BaScAl in P4/nmm; DFT-HSE06; formation energy: -0.23 eV per atom
Pb6S2TeSe3 in Cm; DFT-r2SCAN (remark: doubtful); hole mass (harmonic mean over directions): 0.142 m_e
K4H3F in I4/mmm, at 1.5 GPa; DFT-HSE06; calculated band gap: 4.81 eV
Al3B2As5 in Imm2; r2SCANh; calculated smallest direct gap: 1.445 eV
Ag3PdCu2Sn2 in Amm2; DFT-PBEsol; formation energy: -0.07 eV per atom
CaBi2S3O in Cm; DFT-r2SCAN; lowest optical phonon at the zone centre (negative if imaginary): -51.41 cm⁻¹
GaAlN2 in R3m; DFT-r2SCAN; volume: 10.9 Å³ per atom
Ba2ScO4 in I4/mmm; DFT-PBEsol; shear modulus (Hill average): 49.21 GPa; Young's modulus (Hill average): 127.0 GPa; elastic constant C11: 186.7 GPa; elastic constant C12: 53.70 GPa; elastic constant C13: 64.19 GPa; elastic constant C33: 172.1 GPa
Sr2AsBr in R-3m, +3.6% biaxial strain in the (0001) plane; DFT-r2SCAN (remark: without LO-TO splitting); highest zone-center phonon: 146 cm⁻¹
gamma′-trinickel aluminide; DFT (LDA); density of states within about 0.2 eV of the Fermi level: 1.075 states/eV per atom; mean Fermi velocity: 2.214 10⁵ m/s; spin polarisation near the Fermi level: -15.22 %; largest spin moment on one atom: 0.119 μB; vs measured: ordered moment = 0.075 μB (cubic Cu3Au type (L1_2), for Ni, magnetisation)
SnVAsO6 in P312; DFT-HSE06 (remark: not the ground state); magnetic moment: 0.22 μB per atom
tantalum monoxide in R-3m; SCAN+rVV10; density of states within about 0.2 eV of the Fermi level: 0.389 states/eV per atom; mean Fermi velocity: 8.383 10⁵ m/s
MgCu2SnTe4 in I-4; DFT-PBEsol; calculated band gap: 0.00 eV
GdRhH6 in R-3m; revM06; volume: 8.5 Å³ per atom
VTa3Nb2C6 in P3m1; AM05; volume: 10.6 Å³ per atom
trigonal silver dicyanamide; DFT-r2SCAN (remark: without LO-TO splitting); highest zone-center phonon: 2391 cm⁻¹
B4NAs2Bi in I-4; SevenNet-l3i5 (machine-learned potential); lowest optical phonon at the zone centre (negative if imaginary): 135.9 cm⁻¹
Nb3CrMo4 in P4/mmm; PET-OMat-S (machine-learned potential) (remark: without LO-TO splitting); highest zone-center phonon: 289 cm⁻¹
HfZrVN3 in P-6m2; PET-MAD-S 1.6 (machine-learned potential); elastic constant C44: 150.9 GPa; Poisson's ratio (Hill average): 0.228; longitudinal speed of sound in a polycrystal: 7.312 km/s; transverse speed of sound in a polycrystal: 4.342 km/s; elastic Debye temperature: 650.5 K
Cd4MgSe4Te in Imm2; mBEEF; formation energy: -0.78 eV per atom
barium orthovanadate in R-3m, +1.5% uniaxial strain along [1-100]; DFT-PBEsol; energy relative to the unstrained cell: 0.825 meV/atom; uniaxial stress, positive in tension: 1.133 GPa
Na3H2At in I4/mmm; r2SCAN+rVV10; formation energy: -0.67 eV per atom
CaAuAs in P-6m2; optB88-vdW; bulk modulus: 63 GPa
AgMg2InO4 in I-42m; SevenNet-0+D3(BJ) (machine-learned potential); formation energy: -1.79 eV per atom
Ba2NiSi3 in Pmm2; r2SCAN+rVV10; density of states within about 0.2 eV of the Fermi level: 0.552 states/eV per atom
Ti3VCN3 in Pmm2; DFT-r2SCAN; electron-phonon coupling constant λ: 0.933; electrons' mean free path at 300 K: 2.216 nm
InGaSSe in Pmn2_1; vdW-DF2 (remark: doubtful: it relaxed to a cell whose proportions differ from the given one's by over 8%); electron effective mass: 0.44 electron masses
CsScMnCl6 in P312; DFT-HSE06; lowest optical phonon at the zone centre (negative if imaginary): 44.08 cm⁻¹
MoWAl in Fmm2; DFT-HSE06; formation energy: -0.07 eV per atom
Zr6CO5 in P4/mmm; SevenNet-l3i5 (machine-learned potential); shear modulus (Hill average): 76.25 GPa; Young's modulus (Hill average): 205.3 GPa; elastic constant C11: 351.2 GPa; elastic constant C12: 238.6 GPa; elastic constant C13: 141.2 GPa; elastic constant C33: 297.4 GPa
LiAgCdSiSe3Te in P1; TPSS (remark: doubtful: it includes the strain energy of another functional's geometry); energy of mixing from Ag2CdSiSe3Te and Li2CdSiSe3Te in the Cm structure: -2.429 meV/atom
NiPtF6 in R-3, +0.75% biaxial strain in the (10-10) plane; DFT-r2SCAN; magnetic moment: 0.25 μB per atom; vs measured: unstrained NiPtF6 (LiSbF6 type, R-3): saturation moment per atom = 0.136 μB (4.2 K, magnetization vs 1/H)